hybrid DFT (HSE06) predicts that SrHN (space group Cmcm) has a calculated minimum direct energy gap of 2.361 eV and a hole effective mass (harmonic mean over directions) of 0.600 m_e. HISS gives a (110)-oriented Pd₃Cs₂S₄ surface (space group Fmmm) (5.4 Å film) a calculated minimum direct energy gap of 1.214 eV. DFT (LDA) predicts that the (100) surface of PbSn2S2Se (space group Cmc21) (11.3 Å film) has a calculated minimum direct energy gap of 0.793 eV. hybrid DFT (HSE06) gives the (11-20) surface of SnGe4S3Te2 (space group R3m) (6.0 Å film) a calculated minimum direct energy gap of 0.945 eV. Experiment gives bulk SiP (Cmc21) a band gap of 1.71 eV. HSE06+D3 gives a 2D sheet of SiP (space group R3m) (2 layers) a calculated minimum direct energy gap of 2.751 eV. DFT (r2SCAN) gives Sn₂CaS₃ (space group I4/mmm) a calculated minimum direct energy gap of 0.382 eV. HSE12 gives a (010)-oriented Na₂KP surface (space group Pmmn) (16.0 Å film) a calculated minimum direct energy gap of 1.112 eV. hybrid DFT (HSE06) predicts that a (010)-oriented Zn₂Hg₂CdSe₅ surface (space group Imm2) (4.2 Å film) has a calculated minimum direct energy gap of 2.196 eV. hybrid DFT (HSE06) gives a (100)-oriented film of GaInN₂ (about 8 Å thick ({11-20} on the underlying hexagonal axes), with Al for the outermost In) a calculated minimum direct energy gap of 2.155 eV. HISS gives a (101̄0)-oriented ZnCdMgSe₃ surface (space group P6₃mc) (7.2 Å film) a calculated minimum direct energy gap of 3.024 eV. DFT-PBEsol predicts that a (112̄0)-oriented Sr₂Ag₂PBi surface (space group P3m1) (6.9 Å film) has a calculated minimum direct energy gap of 1.021 eV. hybrid DFT (HSE06) predicts that a (100)-oriented Cs₄Cl₃Br surface (space group I4/mmm) (3.5 Å film) has a calculated minimum direct energy gap of 5.168 eV. Experiment gives bulk V2Sr2O7 (P-1) a band gap of 2.97 eV (powder, UV-visible absorption edge). hybrid DFT (HSE06) predicts that a (110)-oriented V₂Sr₂O₇ surface (space group C2/m) (11.8 Å film) has a calculated minimum direct energy gap of 5.134 eV. hybrid DFT (HSE06) predicts that a (110)-oriented film of ScRbO₂ (about 10 Å thick (on the ordered crystal's own axes), with K for the outermost Rb) has a calculated minimum direct energy gap of 4.063 eV. DFT (LDA) predicts that a sheet of Sn3S5Se (space group P31m) (2 layers) has a calculated minimum direct energy gap of 1.203 eV. TASK gives a 2D sheet of Sn₂ZrS₅Se (space group Cm) (1 layer) a calculated minimum direct energy gap of 1.762 eV.